IrO2 (P42/mnm), under 6 GPa by PET-OMAD-S (machine-learned potential) (remark: without LO-TO splitting) -> highest-frequency Γ mode without LO–TO splitting 808 cm⁻¹; vs observed: IrO2 (rutile, P42/mnm) at ambient pressure: highest zone-centre phonon = 752 cm⁻¹ (Raman scattering)